First-principles data

Crystal  Space group  measured  Method  Remark  Result
cubic LaCrReO6  F-43m, no. 216  -  r²SCAN  -  volume 12.4 Å³/atom
cubic Co4Be3B  Im-3m, no. 229  -  r²SCAN  -  net magnetic moment 0.00 μB/atom
IrSbP  P21/c  -  mBJ  -  calculated band gap in mBJ 1.06 eV
tetragonal LiNiO2  I41/amd, no. 141  -  r²SCAN+U  -  volume 8.3 Å³/atom
triclinic SrCa2TeO6  P-1, no. 2  -  r²SCAN  -  density 4.81 g/cm³; cohesive energy 5.13 eV/atom
C15 GdIr2  -  saturation moment per atom = 2.28 μB (cubic Laves)  r²SCAN  -  largest atomic moment 7.11 μB; magnetisation 1.51 T; size of the spin polarisation at Fermi level 17 %; lead of parallel spins over the best other order 18 meV per magnetic atom
rhombohedral Ag2GeBr6  R-3, no. 148  -  GW (G0W0 from r²SCAN)  -  calculated band gap 1.98 eV
orthorhombic LiAsN2  Pna21, no. 33  -  r²SCAN  -  net magnetic moment 0.00 μB/atom
monoclinic RbTiCl3  C2/m, no. 12  -  r²SCAN+U+rVV10  -  density 3.04 g/cm³
tetragonal Ta2Ir5Cu  P4/mmm, no. 123  -  GGA-PBE  -  formation energy -0.56 eV/atom
monoclinic Na2NiPdF6  Pc, no. 7  -  r²SCAN+U  -  largest atomic moment 1.72 μB; magnetisation 0.00 T; lead of parallel spins over the best other order -84 meV per magnetic atom
cubic Eu2AlVO6  Fm-3m, no. 225  -  r²SCAN  -  largest atomic moment 6.51 μB; magnetisation 1.51 T; size of the spin polarisation at Fermi level 100 %; lead of parallel spins over the best other order 20 meV per magnetic atom
monoclinic Mn2AlO2(PO4)  C2, no. 5  -  r²SCAN+U  -  volume 11.9 Å³/atom
orthorhombic ErCo2B2  Fddd, no. 70  -  GGA-PBE  -  formation energy -0.53 eV/atom
tetragonal RbCrF3 perovskite  I4/mcm, no. 140  -  r²SCAN+U+rVV10  -  density 4.31 g/cm³
PrDyRh2  Fm-3m  -  GGA-PBE  -  formation energy -0.68 eV/atom
monoclinic Fe2CrF6  P2, no. 3  -  r²SCAN+U  -  density 4.12 g/cm³; energy above competing phases 84 meV/atom
LiNi4O4F  C2/m  -  r²SCAN+U  -  largest atomic moment 1.66 μB; magnetisation 0.00 T; lead of parallel spins over the best other order -84 meV per magnetic atom
Ti2WOs3Si3  Cm  -  GGA-PBE  -  calculated band gap 0.00 eV
Sr3Al2Sn2  Immm  volume = 31.21 Å³/atom (diffraction)  r²SCAN  -  volume 31.9 Å³/atom
orthorhombic VIBr2  Ama2, no. 40  -  r²SCAN+rVV10  the magnetic order is undecided  largest atomic moment 1.86 μB; magnetisation 0.19 T; size of the spin polarisation at Fermi level 100 %; lead of parallel spins over the best other order 2.4 meV per magnetic atom
hexagonal VB4N4  P63/mmc, no. 194  -  r²SCAN  -  formation energy -0.81 eV/atom
rhombohedral KCu4Si2  R-3m, no. 166  -  r²SCAN+rVV10  -  volume 17.1 Å³/atom
triclinic Tl2AgBSe4  P-1, no. 2  -  HSE  -  calculated least direct gap 1.85 eV
Ba2La3Sb3As  P63/mcm  -  r²SCAN  -  density 6.03 g/cm³; energy above competing phases 80 meV/atom; cohesive energy 4.32 eV/atom; states at Fermi level 0.74 per eV per atom
tetragonal BaHg2In2  I4/mmm, no. 139  -  r²SCAN  -  net magnetic moment 0.00 μB/atom
tetragonal SmVO4  I41/amd, no. 141  -  r²SCAN  4f moments left out  net magnetic moment 0.00 μB/atom
trigonal K5IO6  P31m, no. 157  -  r²SCAN  -  volume 18.4 Å³/atom
CsCuF6  Pnnm  -  r²SCAN  -  volume 17.0 Å³/atom
orthorhombic Cd2FeO4  Pbam, no. 55  -  r²SCAN+U  -  largest atomic moment 3.45 μB; magnetisation 0.57 T; size of the spin polarisation at Fermi level 100 %; lead of parallel spins over the best other order 15 meV per magnetic atom
orthorhombic UPtB4  Cmmm, no. 65  -  r²SCAN  -  formation energy -0.40 eV/atom
wurtz-stannite Cu2ZnSiS4  -  -  the RPA on formation and cohesion (on PBEsol's orbitals)  -  cohesive energy by the RPA 3.51 eV per atom; formation energy by the RPA -0.69 eV per atom